First-principles data

Crystal	Space group	Method	Remark	Energy of formation [eV per atom]	experiment
Pt4PdNi5	P4/mmm	PBEsol	-	-0.07	-
tetragonal CoPd₃	No. 129	SevenNet-0 (machine-learned potential)	-	0.02	-
ScPd2Ga4	R-3m	r²SCAN+rVV10	-	-0.64	-
orthorhombic ordered Sn₁.₅Si₁.₅Pb₂	No. 44	PBEsol	-	0.30	-
GeSc2Se2Te2	R-3m	SevenNet-l3i5 (machine-learned potential)	-	-0.62	-
tetragonal GST124 (GeSb₂Te₄)	No. 119	LAK	doubtful: it includes the strain energy of another functional's geometry	0.12	GeSb2Te4 (layered tetradymite-like, R-3m): formation enthalpy -79.14 kJ/mol (298 K, silver-saturated, extrapolated from 455-505 K, EMF of galvanic cells)
tetragonal Gd₂NiAl₄Si₂	No. 139	PBEsol	-	-0.65	-
trigonal AuCuIn₂	No. 156	WC	doubtful: it includes the strain energy of another functional's geometry	0.08	-
cubic MnPtCoSn	No. 216	SOGGA11	-	-0.31	-
tetragonal Mg₂Ni	No. 140	PET-OMat-S (machine-learned potential)	-	-0.16	Mg2Ni (P6222): formation enthalpy -0.137 eV per atom (by calorimetry)
orthorhombic Ag₃In₂	No. 70	SevenNet-l3i5 (machine-learned potential)	-	0.00	-
trigonal ordered Pt₂AuSe₁.₅S₁.₅	No. 156	LAK	doubtful: it includes the strain energy of another functional's geometry	-0.34	-
monoclinic Ge₂HfSe₂Te₂	No. 12	PET-OMat-S (machine-learned potential)	doubtful: it includes the strain energy of another functional's geometry	-0.39	-
cubic magnesium polonide (MgPo)	No. 216	PBEsol+SOC	-	-0.44	-
Hf3Zr3VBi2	P-62m	r2SCAN	-	-0.26	-
Zr3TaSi2	P-3m1	RPA@r²SCAN	-	-0.49	-
HfNb4CN4	R3m	SCAN+rVV10	doubtful: it includes the strain energy of another functional's geometry	-1.27	-
tetragonal V₈N	No. 136	optB86b-vdW	doubtful: it includes the strain energy of another functional's geometry	-0.37	-
Al2B2P3Sb	R3m	PET-MAD-S 1.6 (machine-learned potential)	-	-0.24	-
trigonal ordered AlP₀.₃₇₅Sb₀.₆₂₅	No. 156	r2SCAN	-	-0.35	-
trigonal Co₆PtNi₂	No. 164	PBEsol	-	0.05	-
orthorhombic Ni₃Au₂AgGe₂	No. 38	PBEsol	-	-0.02	-
orthorhombic Ti₃VCN	No. 38	vdW-DF2	doubtful: it includes the strain energy of another functional's geometry	-0.85	-
cubic HfAuCuIn	No. 216	PBEsol	-	-0.31	-